{"compound": "RhAuGa3", "space_group": "P3m1", "system": "(01-11) surface", "method": "learned potential, on a structure that it relaxed and DFT didn't", "CO adsorption energy from a machine learning potential (structure relaxed with that potential, not DFT) [eV]": -1.14}
{"compound": "Y2RuCu", "space_group": "Fm-3m", "method": "r²SCAN", "volume [A^3/atom]": 20}
{"compound": "(211) WScBa2O5N surface", "space_group": "I4mm", "method": "r²SCAN", "γ_surf [J m-2]": 1.2}
{"compound": "Sr7Si21N32", "space_group": "Pm", "method": "HSE06", "calculated bandgap energy [eV]": 3.0}
{"compound": "Au13AgCu8Pd2", "space_group": "P4mm", "method": "r²SCAN", "volume [A^3/atom]": 15}
{"compound": "Bi3Pt3Ba8", "space_group": "R3", "method": "r2SCAN+rVV10", "E_form [eV/atom]": -0.9}
{"compound": "BiSbO4", "space_group": "P-1", "method": "HSE06", "calculated minimum vertical gap between the valence and conduction bands [eV]": 3.47, "calculated band-gap energy (incl. SOC) [eV]": 3.34}
{"compound": "As6S5", "space_group": "P1", "system": "spin-unpolarized", "method": "r2SCAN+rVV10", "E_form [eV/atom]": -0.1}
{"compound": "CdHg2", "space_group": "P6_3/mmc", "method": "r2SCAN+rVV10", "magnetization M [μB/atom]": 0.0}
{"compound": "orthorhombic ZnGeN2", "space_group": "Pna21", "method": "r2SCAN+rVV10", "magnetization M [μB/atom]": 0.0}
{"compound": "Ta4CuPr8Li3O24", "space_group": "P-1", "method": "HSE06", "remark": "4f levels left out", "calculated band-gap energy (incl. SOC) [eV]": 2.56}
{"compound": "BiLa3S3", "space_group": "P2_13", "method": "an optimally tuned hybrid (PBE-based)", "tuned fraction of short-range exact exchange [%]": 23.7, "second central moment of the Wannier function used in the tuning procedure [Å²]": 5.45}
{"compound": "Ti4VN5", "space_group": "I4/m", "method": "r²SCAN", "volumetric mass density [g/cc]": 5.51, "energy above the lowest-energy combination of other phases [meV per atom]": 8, "crystal binding energy relative to isolated atoms [eV/atom]": 6.55, "DOS at EF [per eV per atom]": 0.27}
{"compound": "Sc8Cs6O15", "space_group": "C2/m", "method": "r2SCAN+rVV10", "volumetric mass density [g/cc]": 4.83, "energy above the lowest-energy combination of other phases [meV per atom]": 44, "crystal binding energy relative to isolated atoms [eV/atom]": 5.89}
{"compound": "TiIn2Ag2Te4", "space_group": "P4_2/mcm", "method": "r2SCAN+rVV10", "volume [A^3/atom]": 31}
{"compound": "(11-22) AlB2-type MnB2 surface", "space_group": "P6/mmm", "lab value": "MnB2 (P6/mmm): work function = 4.13 eV (298 K)", "method": "r²SCAN", "work function [eV]": 4.8}
{"compound": "(110) VMg2O4 surface", "space_group": "I4_1/amd", "method": "r2SCAN+U", "anion-site hydrogen adsorption energy ΔE_ads [eV]": 0.08}
{"compound": "Hg4Zr6Sc3B16", "space_group": "C2/m", "method": "r²SCAN", "E_form [eV/atom]": -0.9}
{"compound": "ScCoSr2PO3", "space_group": "P4/nmm", "method": "r²SCAN", "G [GPa]": 59, "Young's modulus E [GPa]": 149}
{"compound": "hcp Zn", "space_group": "P6_3/mmc", "lab value": "shear modulus = 41.9 GPa (hexagonal), Young's modulus = 108 GPa (298 K)", "method": "r2SCAN+rVV10", "G [GPa]": 49, "Young's modulus E [GPa]": 123}
{"compound": "CoV(BO3)2", "space_group": "R-3", "method": "r²SCAN", "calculated bandgap energy [eV]": 0.5}
{"compound": "antiperovskite ZnNi3C", "method": "r2SCAN+rVV10", "volumetric mass density [g/cc]": 8.17, "energy above the lowest-energy combination of other phases [meV per atom]": 110, "crystal binding energy relative to isolated atoms [eV/atom]": 4.87, "DOS at EF [per eV per atom]": 0.89}
{"compound": "ordered Zr0.5Ti0.5Si2", "space_group": "Amm2", "method": "r²SCAN", "volumetric mass density [g/cc]": 4.49, "energy above the lowest-energy combination of other phases [meV per atom]": 11, "crystal binding energy relative to isolated atoms [eV/atom]": 5.43, "DOS at EF [per eV per atom]": 0.19}
{"compound": "IrCaO3", "space_group": "R-3", "lab value": "IrCaO3 (Cmcm): saturation moment per atom = 0.008 μB (polycrystal, 5 K, SQUID magnetometry)", "method": "r²SCAN", "remark": "the magnetic order is undecided", "magnetization M [μB/atom]": 0.0}